| Formula | Symmetry | System | experiment | Theory | Result |
|---|---|---|---|---|---|
| trigonal Bi4 C6 Cs2 Ta2 Zr7 | P-3, no. 147 | - | - | DFT-r2SCAN | shear modulus 29 GPa; Young's modulus 71 GPa |
| LaRu2SbN | Cmcm | (112) surface | - | DFT-r2SCAN | work function 3.73 eV |
| (110)-oriented monoclinic O2 Ti1 surface | C2/m, no. 12 | on: cation | - | r2SCAN+U | adsorption energy of H2O on a metal or metalloid ion -0.91 eV; adsorption energy of NH3 on a metal or metalloid ion -1.18 eV; adsorption energy of H2O on a metal or metalloid ion less that of NH3 0.26 eV |
| ScCoSi2 | Cmcm | - | - | DFT-r2SCAN | density 4.51 g/cm³; energy above competing phases 70 meV/atom; cohesive energy 5.18 eV/atom; states at Fermi level 0.45 per eV per atom |
| Na3Li8CuAl12O24 | P-3m1 | - | - | DFT-HSE06 | formation energy -2.71 eV/atom |
| triclinic Nb4 O11 | P1, no. 1 | - | - | DFT-r2SCAN | formation energy -2.59 eV/atom |
| Sr2Ge | Fm-3m | - | Sr2Ge (Pnma): volume 33.67 Å³/atom (diffraction) | r2SCAN-L | volume 37.2 Å³/atom |
| (010)-oriented orthorhombic Te5 Ti1 surface | Cmcm, no. 63 | - | - | r2SCAN+D4 | surface energy 0.12 J/m2 |
| (010)-oriented orthorhombic Cs1 Nb3 O8 surface | Cmcm, no. 63 | - | - | the study of adsorption in HSE06 (starting from r2SCAN's structures) | adsorption energy of OH by HSE06 2.50 eV |
| tetragonal B2 Ir5 Mn1 Y2 | P4/mbm, no. 127 | - | - | DFT-r2SCAN | formation energy -0.75 eV/atom |
| monoclinic Cu1 Nb1 Rb2 Te4 | C2, no. 5 | - | - | r2SCAN+rVV10 | density 4.83 g/cm³; energy above competing phases 1 meV/atom; cohesive energy 3.60 eV/atom |
| Ni2Sn5 | I4/m | - | - | DFT-r2SCAN | net magnetic moment 0.00 μB/atom |
| Sr2TeSe | R-3m | - | - | r2SCAN+rVV10 | formation energy -2.20 eV/atom |
| trigonal Mg1 O6 Te1 Ti1 | P312, no. 149 | - | - | DFT-r2SCAN | formation energy -2.28 eV/atom |
| (001)-oriented tetragonal Pd1 Ru1 V1 surface | P4/nmm, no. 129 | - | - | RPBE | adsorption energy of H by RPBE 0.02 eV; adsorption energy of CO by RPBE -0.56 eV; adsorption energy of H less that of CO by RPBE 0.58 eV |
| monoclinic Al1 Cd7 Cu16 Mo1 Se8 Sn7 Te24 | Cm, no. 8 | - | - | r2SCAN+rVV10 | volume 28.0 Å³/atom |